With PET-MAD-S 1.6 (machine-learned potential), we obtain for Al1 As1 Bi1 In1 [Pmm2] (on the lattice of AlInSbBi) (remark: without LO-TO splitting) a top zone-centre optical mode of 279 cm^-1.

With r2SCAN meta-GGA, we obtain for Cs2 K1 La3 Se5 Te1 [Cm] (remark: doubtful) a CBM effective mass of 0.64 mₑ.

With r2SCAN+D3(BJ), we obtain for CH3Cl [Cmc21] (at 1.5 GPa) a cell volume per atom of 10.2 Å³/atom.

With DFT (PBEsol), we obtain for WNi4 [I4/m] a cell volume per atom of 11.3 Å³/atom. When it is measured, the volume is 11.67 Å³/atom (diffraction).

With DFT-LDA, we obtain for As1 Cu1 Sn1 [P63mc] a cell volume per atom of 21.2 Å³/atom.

Calculations on F3 K1 Pb1 [Pmmn] with EV93 yield an orientationally averaged electronic relative permittivity εr,∞ of 2.457 and a n∞ (orientational average) of 1.567.

With r2SCAN+D3(BJ), we obtain for Cs1 I1 O6 Ti1 [P312] (-2% biaxial strain in the (0001) plane) a wavenumber of the lowest-lying optical phonon at the Brillouin zone centre (negative if imaginary) of 57.55 cm^-1, an orientationally averaged electronic relative permittivity εr,∞ of 3.308, a n∞ (orientational average) of 1.819 and a refractive index difference ne − no of -0.312.

With HSE06 hybrid DFT, we obtain for In1 N4 Sc1 Y2 [C2/m] a calculated band-gap energy of 1.96 eV.

Calculations on C1 N3 Nb2 V2 [P4mm] with HSE06 hybrid DFT yield a cell volume per atom of 9.7 Å³/atom.

Calculations on La1 Li1 S2 [I41/amd] with HSE06 hybrid DFT yield a calculated band-gap energy of 3.05 eV.

Calculations on Al4 As2 In1 P3 [I-4m2] with HSE06 hybrid DFT yield a Debye temperature (elastic) of 419.8 K.

Calculations on Pd1 Rh1 Y1 Zn1 [F-43m] with SevenNet-0 (machine-learned potential) (remark: without LO-TO splitting) yield a top zone-centre optical mode of 152 cm^-1.